First-principles data

Compound & Space group & Case & measured & Theory & Result \\
\hline
SnBiGaTe4 & R3m & - & - & rev-vdW-DF2 & cell volume per atom 31 Å^3/atom \\
B6N5P & No. 8 & (010) biaxial strain, ε = +2% & - & GFN1-xTB (tight binding) & total energy per atom referenced to zero strain 13.53 meV per atom; average in-plane stress (σ_xx + σ_yy)/2 (tensile > 0) 15.19 GPa \\
rock-salt TiN & Fm-3m & - & volume 9.51 Å³/atom (diffraction) & DFT-LDA & cell volume per atom 9 Å^3/atom \\
Cd8S5Se3 & No. 6 & - & - & PBE+D3(BJ) & calculated VBM–CBM gap 1.1 eV \\
PbSiGe2 & No. 3 & - & - & DFT (PBEsol) & electronic density of states near the Fermi level (within about 0.2 eV) 0.438 states/eV per atom; average electron speed at the Fermi level 9.566 10⁵ m/s \\
W3NbSe8 & No. 187 & - & - & GFN1-xTB (tight binding) & electronic density of states near the Fermi level (within about 0.4 eV) 0.292 states/eV per atom; Voigt–Reuss–Hill shear modulus 29.09 GPa; E_Hill 74.03 GPa; stiffness matrix element C11 154.0 GPa; stiffness matrix element C12 28.31 GPa; stiffness matrix element C13 13.79 GPa \\
MgSnS2 & No. 99 & - & - & TASK & reciprocal of the direction-averaged inverse hole effective mass 0.777 m_0 \\
GaIn3P4 & No. 160 & ε_biax = -2.4% in the (0001) plane, all other strains zero & In0.75Ga0.25P (P63mc): band gap 1.6 eV (nanostructure, 10 K, photoluminescence assigned to band-to-band emission) & LAK & calculated VBM–CBM gap 1.6 eV \\